HgZn10Tl in I41/amd was studied in anisotropic Eliashberg theory in r2SCAN, where its r2SCAN superconducting critical temperature from the anisotropic Eliashberg equations equals 0.7 K.
Within anisotropic Eliashberg theory in r2SCAN, AgIr3O8 in C2/m is found to have a r2SCAN superconducting critical temperature from the anisotropic Eliashberg equations of 0.0 K.
Within anisotropic Eliashberg theory in r2SCAN, Nb3As2Te2 in R3m is found to have a r2SCAN superconducting critical temperature from the anisotropic Eliashberg equations of 3.1 K.
Zr2Mo2SiC3 in P63/mmc was studied in anisotropic Eliashberg theory in r2SCAN, where its r2SCAN superconducting critical temperature from the anisotropic Eliashberg equations equals 18.9 K.
Zr2Nb4In in Cmmm was studied in anisotropic Eliashberg theory in r2SCAN, where its r2SCAN superconducting critical temperature from the anisotropic Eliashberg equations equals 15.6 K.
Within anisotropic Eliashberg theory in r2SCAN, Zr6TaN8 in Fm-3m is found to have a r2SCAN superconducting critical temperature from the anisotropic Eliashberg equations of 9.3 K.
BiTh3Te2 in P-3m1 was studied in anisotropic Eliashberg theory in r2SCAN, where its r2SCAN superconducting critical temperature from the anisotropic Eliashberg equations equals 0.0 K.
PrB4 in P4/mbm was studied in anisotropic Eliashberg theory in r2SCAN, where its r2SCAN superconducting critical temperature from the anisotropic Eliashberg equations equals 0.0 K.
Pd2GeAs in Pmn21 was studied in anisotropic Eliashberg theory in r2SCAN, where its r2SCAN superconducting critical temperature from the anisotropic Eliashberg equations equals 1.8 K.
Within anisotropic Eliashberg theory in r2SCAN, Bi2Ta3S6 in P63/mcm is found to have a r2SCAN superconducting critical temperature from the anisotropic Eliashberg equations of 2.1 K.
Ba2La2Sc2HfRu2As2O8 in I4/mmm was studied in anisotropic Eliashberg theory in r2SCAN, where its r2SCAN superconducting critical temperature from the anisotropic Eliashberg equations equals 3.3 K.
Within anisotropic Eliashberg theory in r2SCAN, Nb6C5H in C2/m is found to have a r2SCAN superconducting critical temperature from the anisotropic Eliashberg equations of 10.6 K.
NiGaSi in F-43m was studied in anisotropic Eliashberg theory in r2SCAN, where its r2SCAN superconducting critical temperature from the anisotropic Eliashberg equations equals 0.7 K.
Within anisotropic Eliashberg theory in r2SCAN, ordered Hf0.75Zr0.25C in Pm-3m is found to have a r2SCAN superconducting critical temperature from the anisotropic Eliashberg equations of 0.0 K.
Within anisotropic Eliashberg theory in r2SCAN, Be4ZnSiC4 in P-4m2 is found to have a r2SCAN superconducting critical temperature from the anisotropic Eliashberg equations of 13.1 K.
MgAl2 in P63/mmc was studied in anisotropic Eliashberg theory in r2SCAN, where its r2SCAN superconducting critical temperature from the anisotropic Eliashberg equations equals 0.3 K.
Mg3B4O in R-3m was studied in anisotropic Eliashberg theory in r2SCAN, where its r2SCAN superconducting critical temperature from the anisotropic Eliashberg equations equals 36.3 K.
Within anisotropic Eliashberg theory in r2SCAN, Ti4MoAl in Cmmm is found to have a r2SCAN superconducting critical temperature from the anisotropic Eliashberg equations of 1.3 K.
ScTa4C4 in I4/m was studied in anisotropic Eliashberg theory in r2SCAN, where its r2SCAN superconducting critical temperature from the anisotropic Eliashberg equations equals 0.0 K.
Ti2Pt15Sn3 in R-3m was studied in anisotropic Eliashberg theory in r2SCAN, where its r2SCAN superconducting critical temperature from the anisotropic Eliashberg equations equals 0.0 K.
Within anisotropic Eliashberg theory in r2SCAN, Ti2NbC3 in P-3m1 is found to have a r2SCAN superconducting critical temperature from the anisotropic Eliashberg equations of 2.9 K.
Within anisotropic Eliashberg theory in r2SCAN, TiMo2C2 in R-3m is found to have a r2SCAN superconducting critical temperature from the anisotropic Eliashberg equations of 13.4 K.
ScTc2 in Fd-3m was studied in anisotropic Eliashberg theory in r2SCAN, where its r2SCAN superconducting critical temperature from the anisotropic Eliashberg equations equals 13.6 K. In the lab, ScTc2 (P63/mmc) shows a superconducting temperature of 10.9 K.
Mo3C2 in C2/m was studied in anisotropic Eliashberg theory in r2SCAN, where its r2SCAN superconducting critical temperature from the anisotropic Eliashberg equations equals 21.0 K. Experiment gives Mo3C2 (complex hexagonal, P63/mmc) a superconducting temperature of 8 K (transition midpoint).